First-principles data

Al8Ti3Hf (space group Cm) | r2SCAN meta-GGA | volume: 16 Å³ per atom
Ag2LiCl3 (space group Cmmm) | MACE-MPA-0+D3(BJ) (machine-learned potential) | volume: 20 Å³ per atom
ZrTiWTe6 (space group P-31c) | rev-vdW-DF2 | volume: 27 Å³ per atom
FeCeGe2 (space group Cmcm) | GGA-PBEsol | volume: 18 Å³ per atom
YMn2Co2 (space group I4/mmm), +0.5% biaxial strain in the (110) plane | MACE-MPA-0 (machine-learned potential) | volume: 16 Å³ per atom
Ca4SSe3 (space group Cmmm) | r2SCAN meta-GGA | volume: 25 Å³ per atom
BiAlO3 (space group C2/m) | MACE-MPA-0 (machine-learned potential) | volume: 13 Å³ per atom
MoW4TaAs6 (space group P3m1), +0.8% uniaxial strain parallel to [0001] | r2SCAN meta-GGA | volume: 18 Å³ per atom
Nb2BaO6 (space group Pmma) | GAM | volume: 15 Å³ per atom [lab value: Nb2BaO6 (P21/c): volume = 13.86 Å³/atom (diffraction)]
Cd3HgTeSe3 (space group R3m) | DFT-LDA | volume: 29 Å³ per atom
W5MoNb (space group Cm), (001) biaxial strain, ε = -1.5% | GGA-PBEsol (remark: doubtful: it relaxed to a cell whose proportions differ from the given one's by over 8%) | volume: 16 Å³ per atom
ReTiSTe3 (space group P3m1) | rVV10 | volume: 26 Å³ per atom